r2SCAN, from the optical spectrum gives Mg2Pd5Sn [Pbam] a free-carrier plasma frequency ω_p of 3.72 eV.
r²SCAN predicts that the (331) surface of Fe3Si [Fm-3m] has a work function Φ of 4.34 eV.
r2SCAN+U gives tetragonal barium yttrium iron oxide (Ba₂YFe₃O₈) [P4/mmm, No. 123] a largest local moment of 3.85 μ_B, a magnetisation μ_0M of 0.00 T and an energy by which FM order is favored over the best competing order of -252 meV per magnetic atom. Measurements on Ba2YFe3O8 (P4/mmm) find an ordered moment of 3.49 μB (for Fe, 295 K, neutron powder diffraction).
Boltzmann equation in r2SCAN predicts that rhombohedral magnesium iridium oxide (Mg₃IrO₆) [R-3, No. 148] (remark: without scattering by spins) has a lattice thermal conductivity anisotropy ratio κ_max/κ_min at room temperature (BTE, r2SCAN) of 1.09, a smallest principal value of the lattice thermal conductivity tensor at room temperature from the Boltzmann transport equation with r²SCAN of 5.12 W/mK and an isotropic average of the lattice thermal conductivity tensor at room temperature (Boltzmann transport, r2SCAN meta-GGA) of 5.43 W/mK.